Ge by GGA-PBE (remark: without LO-TO splitting) → highest-frequency Γ mode without LO–TO splitting 273 cm⁻¹ [measured: highest zone-centre phonon = 300.7 cm⁻¹ (diamond, single crystal, 298 K, Raman scattering)]
SbBr3 (space group No. 12) by PBE+D3(BJ) (remark: without LO-TO splitting) → highest-frequency Γ mode without LO–TO splitting 194 cm⁻¹
InBNP (space group R3m) by DFT-LDA (remark: without LO-TO splitting) → highest-frequency Γ mode without LO–TO splitting 988 cm⁻¹
Ag3NO4 (space group No. 218) by MACE-MPA-0 (machine-learned potential) (remark: without LO-TO splitting) → highest-frequency Γ mode without LO–TO splitting 677 cm⁻¹
ordered Hf0.5Zr0.5Se2 (space group No. 12), +1.5% biaxial strain in the (100) plane, other dimensions held by PET-OMat-S+D3(BJ) (machine-learned potential) (remark: without LO-TO splitting) → highest-frequency Γ mode without LO–TO splitting 235 cm⁻¹
zinc-blende ScP by PET-MAD-S 1.6+D3(BJ) (machine-learned potential) (remark: without LO-TO splitting) → highest-frequency Γ mode without LO–TO splitting 330 cm⁻¹
InAl2Sb3 (space group P3m1), at 3 GPa by MACE-MPA-0+D3(BJ) (machine-learned potential) (remark: without LO-TO splitting) → highest-frequency Γ mode without LO–TO splitting 325 cm⁻¹
Bi2O2Se (space group No. 139) by MS2 (remark: without LO-TO splitting) → highest-frequency Γ mode without LO–TO splitting 445 cm⁻¹
Si2N2O (space group Cmc21), -3.6% biaxial strain in the (010) plane, other dimensions held by PET-OMAD-S+D3(BJ) (machine-learned potential) (remark: without LO-TO splitting) → highest-frequency Γ mode without LO–TO splitting 1078 cm⁻¹
Nb5TiN6 (space group No. 164) by SevenNet-l3i5 (machine-learned potential) (remark: without LO-TO splitting) → highest-frequency Γ mode without LO–TO splitting 584 cm⁻¹
t-ZrO2, +3.6% biaxial strain in the (001) plane, other dimensions held by SevenNet-l3i5 (machine-learned potential) (remark: without LO-TO splitting) → highest-frequency Γ mode without LO–TO splitting 583 cm⁻¹ [measured: unstrained ZrO2 (tetragonal, P42/nmc): highest zone-centre phonon = 648 cm⁻¹ (powder, Raman spectroscopy)]
Pb2TiSnO6 (space group No. 225) by SevenNet-l3i5 (machine-learned potential) (remark: without LO-TO splitting) → highest-frequency Γ mode without LO–TO splitting 761 cm⁻¹
InS, two-dimensional structure, on the lattice of InSe by GGA-PBEsol (remark: without LO-TO splitting) → highest-frequency Γ mode without LO–TO splitting 264 cm⁻¹
cinnabar HgTe, +1% biaxial strain in the (0001) plane by r²SCAN (remark: without LO-TO splitting) → highest-frequency Γ mode without LO–TO splitting 180 cm⁻¹ [measured: HgTe (zinc blende, F-43m): highest zone-centre phonon = 116 cm⁻¹ (film, 1.5 K, resonant Raman scattering)]
Ba2SrSn3O9 (space group Cmmm) by MACE-MPA-0+D3(BJ) (machine-learned potential) (remark: without LO-TO splitting) → highest-frequency Γ mode without LO–TO splitting 723 cm⁻¹
V5MoN6 (space group No. 187) by PET-OMat-S (machine-learned potential) (remark: without LO-TO splitting) → highest-frequency Γ mode without LO–TO splitting 663 cm⁻¹
C2Si (space group P3m1), -3.6% biaxial strain in the (0001) plane, other dimensions held by CHGNet 0.3.0 (machine-learned potential) (remark: without LO-TO splitting) → highest-frequency Γ mode without LO–TO splitting 956 cm⁻¹
Pb3Ge2Se5 (space group No. 166) by PET-OMat-S (machine-learned potential) (remark: without LO-TO splitting) → highest-frequency Γ mode without LO–TO splitting 166 cm⁻¹
NdO (space group Fm-3m) by GGA-PBE (remark: without LO-TO splitting) → highest-frequency Γ mode without LO–TO splitting 311 cm⁻¹
Ba2Sc4ZrNbO12 (space group Pm) by MACE-MPA-0 (machine-learned potential) (remark: without LO-TO splitting) → highest-frequency Γ mode without LO–TO splitting 648 cm⁻¹
GeSSe (space group No. 156) by PBE+D3(BJ) (remark: without LO-TO splitting) → highest-frequency Γ mode without LO–TO splitting 354 cm⁻¹
Fe3Sn (space group Fm-3m) by GGA-PBEsol (remark: without LO-TO splitting) → highest-frequency Γ mode without LO–TO splitting 256 cm⁻¹
ordered Mg0.5Zn0.5O (space group No. 156) by SevenNet-0 (machine-learned potential) (remark: without LO-TO splitting) → highest-frequency Γ mode without LO–TO splitting 576 cm⁻¹
Sn3Sb (space group No. 47) by DFT-LDA (remark: without LO-TO splitting) → highest-frequency Γ mode without LO–TO splitting 128 cm⁻¹